DFT results

Compound, Space group, Case, experimental value, Method, Remark, Result
InGaTe2, -, atomically thin sheet, -, DFT (PBE), without LO-TO splitting, ω_max(Γ) 238 cm⁻¹
zinc-blende SnC, -, -, -, r2SCAN meta-GGA, -, average volume per atom 16.1 Å³/atom
Ga5AlN6, P3m1, "-3.6% (10-10) biaxial strain, out-of-plane dimension fixed", -, r2SCAN meta-GGA, without LO-TO splitting, ω_max(Γ) 866 cm⁻¹
Si-I, -, -, "highest zone-centre phonon = 520 cm⁻¹ (diamond cubic, single crystal, micro-Raman)", GFN1-xTB (tight binding), without LO-TO splitting, ω_max(Γ) 440 cm⁻¹
PtSe2, -, "sheet, on the lattice of HfSe2", -, DFT (PBEsol), -, ionisation energy 5.75 eV
monoclinic Li2ZrO3, -, "(001) biaxial strain, ε = -1%", -, MACE-MPA-0 (machine-learned potential), -, E(ε) − E(0) 1.467 meV/atom; half-trace of the in-plane stress tensor (compression negative) -2.278 GPa
beta-Si3N4, P63/m, -, electronic permittivity = 4, DFT (PBEsol), -, "lowest Γ-point phonon frequency excluding acoustic modes (imaginary reported as negative) 174.1 cm⁻¹; relative permittivity εr (electronic contribution, averaged over directions) 4.317"
In3GaSe3S, -, "atomically thin sheet, biaxially strained in plane by +1.5%", -, r2SCAN meta-GGA, -, lowest Γ-point phonon frequency excluding acoustic modes (imaginary reported as negative) 43.86 cm⁻¹
ScAlO3, P4/mbm, -, -, rigid-ion Morse (force field), -, lowest Γ-point phonon frequency excluding acoustic modes (imaginary reported as negative) -136.6 cm⁻¹
Nb2O5, Pmm2, "(010) biaxial strain, ε = +1%", -, DFT (PBEsol), -, reciprocal of the direction-averaged inverse hole effective mass 1.915 m_e; E(ε) − E(0) 3.349 meV/atom; half-trace of the in-plane stress tensor (compression negative) 4.678 GPa
Sc3Si6N11, P4bm, -, -, PBE+rVV10L, -, theoretical bandgap energy 2.41 eV
In3GaTe4, -, "atomically thin sheet, biaxially strained in plane by -3%", -, DFT (PBE), -, average nearest-neighbour interatomic distance 2.738 Å; thickness between the outermost atoms 5.709 Å; shortest In–neighbor distance in the first coordination shell 2.655 Å; longest In bond length in the first coordination shell 2.856 Å
TiSn3S8, R-3m, -, -, MACE-MPA-0 (machine-learned potential), -, elastic tensor component C44 22.89 GPa; Poisson's ratio (Hill) 0.267; longitudinal wave speed cL in a polycrystal 4.581 km s⁻¹; vt (polycrystal) 2.583 km s⁻¹; elastic-constant Debye temperature TD 301.1 K
WSe3, P4/ncc, -1% biaxial strain in the (001) plane, -, r²SCAN+D3(BJ), -, average volume per atom 28.3 Å³/atom
AgFeS2O8, C2/m, -, -, DFT (PBEsol), -, maximum spin magnetic moment on a single atom 3.994 Bohr magnetons
Ti4NbN5, C2/m, +2% biaxial strain in the (010) plane, -, GFN1-xTB (tight binding), -, E(ε) − E(0) 9.803 meV/atom; half-trace of the in-plane stress tensor (compression negative) 8.201 GPa
Al2S3, R-3c, -, Al2S3 (P61): band gap = 4.1 eV, PW91, -, theoretical Eg (direct) 2.732 eV
15R-ZnS, -, starting from R3m structure 2, "ZnS (zincblende, F-43m): band gap = 3.7 eV (300 K)", DFT (PBEsol), -, theoretical bandgap energy 2.11 eV
SnS2, -, "atomically thin sheet, with the lattice vectors of WS2", -, DFT-LDA, -, theoretical bandgap energy 0.00 eV
AsAlNSb, R3m, -, -, rSCAN, -, ΔHf 0.35 eV atom⁻¹
Pd4PtGe, P-6m2, -, -, DFT-LDA, doubtful: it includes the strain energy of another functional's geometry, ΔHf -0.18 eV atom⁻¹
Mg2Zn2S3Se, P3m1, "(10-10) biaxial strain, ε = +1.6%", -, revPBE+SOC, -, me* 0.21 m_e
ScMn6GaSn5, P-6m2, -, -, DFT (PBE), -, total magnetic moment per atom 1.03 μ_B/atom
KSr2AsCl2, P-6m2, -, -, MACE-MPA-0 (machine-learned potential), -, elastic tensor component C44 7.93 GPa; Poisson's ratio (Hill) 0.284; longitudinal wave speed cL in a polycrystal 3.462 km s⁻¹; vt (polycrystal) 1.901 km s⁻¹; elastic-constant Debye temperature TD 198.3 K